Computed values

| Formula | Space group | Case | Method | Result | lab value |
|---|---|---|---|---|---|
| Na₂RuTaO₆ | P2₁/c | - | r2SCAN meta-GGA | largest atomic moment 1.35 μB; lead of parallel spins over the best other order -173.8 meV per magnetic atom | - |
| K₅Na₃S₄ | P4̄2m | - | HSEsol | calculated band gap 3.30 eV | - |
| KMgInAs₂ | I4̄m2 | element: K | PBEsol, harmonic | lowest optical phonon at Γ (negative if imaginary) by PBEsol 62 cm⁻¹; highest phonon at Γ without the LO shift by PBEsol 263 cm⁻¹; lowest phonon among the waves that double the cell (negative if imaginary) by PBEsol 16 cm⁻¹; most imaginary phonon (negative, or 0 if there is none) by PBEsol 0 cm⁻¹; top of the phonon spectrum by PBEsol 288 cm⁻¹; mean phonon frequency by PBEsol 136 cm⁻¹ | - |
| Ta₃Os | Fm3̄m | - | DFT (PBE) | formation energy -0.26 eV/atom | - |
| AuAlO₂ | I4₁/a | - | r2SCAN+rVV10 | bulk modulus 65 GPa | - |
| BiBr3 | P21/c | - | r2SCAN+D4 | volume 32.7 Å³/atom | volume = 33.01 Å³/atom (diffraction) |
| LaRu₃B₂ | P6/mmm | compare: mixture | RPBE | volume in RPBE 13.95 Å³ per atom; formation energy in RPBE -0.395 eV per atom | volume = 13.63 Å³/atom (diffraction) |
| LiYbSb | Pnma | - | r2SCAN+rVV10 | magnetic moment 0.00 μB/atom | - |